Simulation summary

rhombohedral Sb2Te3 [R-3m] by r²SCAN+rVV10 → shear modulus 20 GPa, Young's modulus 50 GPa; vs expt.: shear modulus = 18 GPa (polycrystal, 300 K, resonant ultrasound), Young's modulus = 45 GPa (polycrystal, 300 K, resonant ultrasound)
Cs3SrSiS4Br [P21/c] by r²SCAN → formation energy -1.7 eV per atom
ScZr2N3 [Immm] by r²SCAN → bulk modulus 248 GPa
hexagonal Hf4BeB7 [P-6m2] by r²SCAN → volume 10 Å³ per atom
Ga3AsS3 [P63mc] by r²SCAN+rVV10 → density 4.15 g/cm³, energy above competing phases 32 meV/atom, cohesive energy 3.73 eV/atom
AuSi2P3 [Cc] by HSE06 → calculated band gap 0.7 eV
spinel ZnSc2S4 by r²SCAN → volume 21 Å³ per atom
chalcopyrite CuInS2 [I-42d] by r²SCAN → density 4.75 g/cm³, energy above competing phases -42 meV/atom, cohesive energy 3.69 eV/atom; vs expt.: density = 4.71 g/cm³ (chalcopyrite)
orthorhombic KGeNbO5 [Pnma] by r²SCAN+rVV10 → formation energy -2.4 eV per atom
orthorhombic Al3Si10P3 [Pmm2] by r²SCAN+rVV10 → formation energy -0.2 eV per atom
BAs [P63mc], temperature: 300 by HSE06 → lattice thermal conductivity in its best direction at 300 K by the Boltzmann equation in HSE06 1201.44 W/(m K), mean lattice thermal conductivity with one isotope of each element at 300 K by the Boltzmann equation in HSE06 1205.23 W/(m K), share of the heat-carrying phonons' scattering that is by four-phonon collisions at 300 K by the Boltzmann equation in HSE06 22.7 %, free path beyond which half of the heat is carried at 300 K by the Boltzmann equation in HSE06 1083.8 nm, lattice thermal conductivity along a at 300 K by the Boltzmann equation in HSE06 1201.44 W/(m K), lattice thermal conductivity along b at 300 K by the Boltzmann equation in HSE06 1201.44 W/(m K); vs expt.: BAs (F-43m): thermal conductivity = 1320 W/(m K) (295 K)
trigonal Mg2Sn(CN2)N2 [P-3m1], temperature: 300 by r²SCAN → lattice thermal conductivity in its best direction at 300 K by the Boltzmann equation in r2SCAN 14.64 W/(m K), mean lattice thermal conductivity with one isotope of each element at 300 K by the Boltzmann equation in r2SCAN 12.86 W/(m K), share of the heat-carrying phonons' scattering that is by four-phonon collisions at 300 K by the Boltzmann equation in r2SCAN 11.9 %, free path beyond which half of the heat is carried at 300 K by the Boltzmann equation in r2SCAN 18.1 nm, lattice thermal conductivity along a at 300 K by the Boltzmann equation in r2SCAN 14.64 W/(m K), lattice thermal conductivity along b at 300 K by the Boltzmann equation in r2SCAN 14.64 W/(m K)